According to M06-SX, Sc4C3 (space group I-43d) has a computed maximum gap around the Fermi energy of 1.281 eV and a computed energy separation between the highest filled and lowest empty states of 1.281 eV.
At the HSE06 level, an As-on-S substitution (AsS) (site 1 of 5) in HgZn6S5Se2 (space group Cm) (1 out of 15) shows a computed maximum gap around the Fermi energy of 1.112 eV and a computed energy separation between the highest filled and lowest empty states of 0.000 eV.
According to HISS, Cu2PtC6N8H6 (space group P-3m1) has a computed maximum gap around the Fermi energy of 4.538 eV and a computed energy separation between the highest filled and lowest empty states of 4.538 eV.
According to DSH, a neutral B-on-S antisite defect (BS) (site 2 of 4) in CaB2S4 (space group Cc) (calculated in a cell of 42 atoms) has a computed maximum gap around the Fermi energy of 2.357 eV, a computed energy separation between the highest filled and lowest empty states of 2.357 eV and a total spin magnetic moment of the cell of 1 Bohr magnetons.
According to PBEsol, a Te-on-Ag substitution (TeAg) in α-AgAlO2 (25% Te doping) has a computed maximum gap around the Fermi energy of 1.074 eV and a computed energy separation between the highest filled and lowest empty states of 0.000 eV. As measured, undoped AgAlO2 (3-layer polytype, R-3m) has a band gap of 3.2 eV (powder, diffuse reflectance).
At the HSE06 level, an As-on-Se substitution (AsSe) in Zn4S2SeTe (space group I-4) (1 out of 5) shows a computed maximum gap around the Fermi energy of 1.532 eV, a computed energy separation between the highest filled and lowest empty states of 0.711 eV, a total spin magnetic moment of the cell of 1 Bohr magnetons and a highest spin moment of any atom of 0.329 Bohr magnetons.
According to HSE06, a neutral missing Ga atom (VGa) (site 2 of 5) in Ga5Al3As6Sb2 (space group Pm) (calculated in a cell of 32 atoms) has a computed maximum gap around the Fermi energy of 0.940 eV and a computed energy separation between the highest filled and lowest empty states of 0.000 eV.
According to PBEsol+SOC, MnC4N6 (space group P4_2/mnm) (remark: not the ground state) has a computed maximum gap around the Fermi energy of 1.586 eV and a computed energy separation between the highest filled and lowest empty states of 1.586 eV.
According to HSE06, a Zn-on-Al substitution (ZnAl) in BaAl2O4 (space group P6_322) (1 out of 12) has a computed maximum gap around the Fermi energy of 4.886 eV, a computed energy separation between the highest filled and lowest empty states of 0.000 eV, a total spin magnetic moment of the cell of 1 Bohr magnetons and a highest spin moment of any atom of 0.187 Bohr magnetons. In the lab, undoped BaAl2O4 (P63) shows a band gap of 5.8 eV (approximate).
At the HSE06 level, a Ru-on-Hf substitution (RuHf) in tetragonal SrHfO3 (space group I4/mcm) (1 out of 6) (remark: doubtful) shows a computed maximum gap around the Fermi energy of 1.320 eV. Measurements on undoped SrHfO3 (cubic perovskite, Pm-3m) find a band gap of 6.1 eV.
According to vdW-DF2, a neutral Zn-on-Cd antisite defect (ZnCd) (site 2 of 3) in MgCd3Zn2O6 (space group Pm) (calculated in a cell of 24 atoms) has a computed maximum gap around the Fermi energy of 0.474 eV and a computed energy separation between the highest filled and lowest empty states of 0.474 eV.
According to HSE06, a neutral missing H atom (VH) (site 1 of 2) in GeSH2 (space group Cm) (calculated in a cell of 36 atoms) (remark: doubtful) has a computed maximum gap around the Fermi energy of 1.075 eV.
According to HISS, substitutional Mo (MoSi) (site 3 of 3) in open-framework Si (Si24) (1 out of 36) has a computed maximum gap around the Fermi energy of 0.990 eV, a computed energy separation between the highest filled and lowest empty states of 0.990 eV, a total spin magnetic moment of the cell of 2 Bohr magnetons and a highest spin moment of any atom of 1.657 Bohr magnetons. Experimentally, undoped Si (Si24, Cmcm) has a band gap of 1.35 eV (quasi-direct).
According to HSE06+D3(BJ), BiIn2SbTe6 (space group Cm) has a computed maximum gap around the Fermi energy of 0.400 eV and a computed energy separation between the highest filled and lowest empty states of 0.400 eV.
According to RS-DDH, N substituting for S (6-fold site) in SrCuInS3 (space group Cmcm) (1 in 18) (remark: doubtful: a hybrid seldom loses a moment, so this one has probably kept a false state from its start) has a computed maximum gap around the Fermi energy of 1.107 eV, a computed energy separation between the highest filled and lowest empty states of 0.000 eV, a total spin magnetic moment of the cell of 0.000 Bohr magnetons and a highest spin moment of any atom of 0.094 Bohr magnetons.
At the vdW-DF-cx level, a neutral Cr vacancy (site 2 of 2) in SrCaCr2O8 (space group I-4m2) (36-atom cell) shows a computed maximum gap around the Fermi energy of 1.819 eV and a computed energy separation between the highest filled and lowest empty states of 1.819 eV.